DFT results

Zr2MnIr2NiAl2 (P-4m2) / PET-OMat-S (machine-learned potential) (remark: without LO-TO splitting) / ω_max(Γ): 321 cm^-1
L10 AuCu (P4/mmm), +0.8% uniaxial strain along [110] / GGA-PBEsol / average volume per atom: 14.2 Å^3/atom [measured: unstrained AuCu (P4/mmm): volume 14.39 Å³/atom (diffraction)]
Zr2S (P6_3/mmc), at 5 GPa / PET-MAD-S 1.6 (machine-learned potential) / average volume per atom: 19.6 Å^3/atom
K2IrBr5 (P4/mmm) / DFT-LDA / average volume per atom: 29.8 Å^3/atom
CAuClSe (Cmcm), -0.5% biaxial strain in the (010) plane / r2SCAN+D3(BJ) / average volume per atom: 26.1 Å^3/atom
tin sesquiselenide (R-3m) / rVV10 / average volume per atom: 28.0 Å^3/atom
Sr2Pd4ZnPb3 (P-4m2) / LAK (remark: doubtful: it includes the strain energy of another functional's geometry) / enthalpy of formation: -0.40 eV per atom
Al2Ni (I4/mcm) / OFR2 / electronic DOS in a window of about ±0.4 eV centered on the Fermi energy: 0.392 states/eV per atom